LDA gives polar orthorhombic (Pca21) HfO2 with Si on 12.5% of the cation sites, with the dopants filling adjacent cation planes in turn, normal to the polar phase's a axis (stress-free, Hf28Si4O64 cell) (remark: not checked against measurements) a computed E_gap (counting any defect levels) of 4.0 eV.
LDA gives polar orthorhombic Hf0.5Zr0.5O2 (space group 29) with cation-site Gd at 6.25% and compensating O vacancies on 1.56% of the O sublattice (epitaxially strained to the (111) plane of the polar phase at +2% biaxial strain, in its own lowest-energy orientation, single Hf15Zr15Gd2O63 SQS) (remark: not checked against measurements; 4f levels left out) a computed E_gap (counting any defect levels) of 3.4 eV.
In the lab, InNdO3 (Pnma) shows a band gap of 4.13 eV (orthorhombic perovskite, ceramic, diffuse reflectance spectroscopy). HSE06 on r2SCAN+rVV10 geometries gives orthorhombic InNdO3 (space group Pnma, no. 62) (remark: 4f levels left out) a computed E_gap of 4.3 eV.
HSE06 predicts that Hf0.75Zr0.25O2, polar orthorhombic Pca21 structure, O sublattice 3.12% vacant with no charge compensation (σ = 0, single SQS configuration, Hf24Zr8O62) (remark: not checked against measurements) has a computed E_gap (counting any defect levels) of 2.2 eV.
HSE06 on r2SCAN+rVV10 geometries predicts that polar orthorhombic Hf0.5Zr0.5O2 (space group 29) with cation-site Lu at 12.5% and compensating O vacancies on 3.12% of the O sublattice (fully relaxed, one Hf14Zr14Lu4O62 SQS, uniform shift-across (SA) switching path through Pbcm, O passing through the cation planes) has a computed E_gap (at the transition state) of 4.8 eV.
DD-PBE0 on r2SCAN+rVV10 geometries predicts that rutile TiO2 ((110) film strained 25% of the way to the lattice of SnO2, space group Imma) (remark: not checked against measurements; its symmetry isn't settled) has a computed E_gap of 3.0 eV.
PBEsol predicts that w-AlN:Lu with Lu at 33.3% of cation sites (σ = 0, single SQS configuration, Al32Lu16N48) (remark: the same calculation in HSE06 missed its lab check) has a computed E_gap (counting any defect levels) of 3.0 eV.
r2SCAN gives layered hexagonal phase of AlN containing zinc at 6.25% and molybdenum at 2.08% of the cation sites, constrained to stay flat (σ = 0, single SQS configuration, Al44Zn3MoN48) (remark: the same calculation in HSE06 missed its lab check) a computed E_gap (counting any defect levels) of 0.8 eV.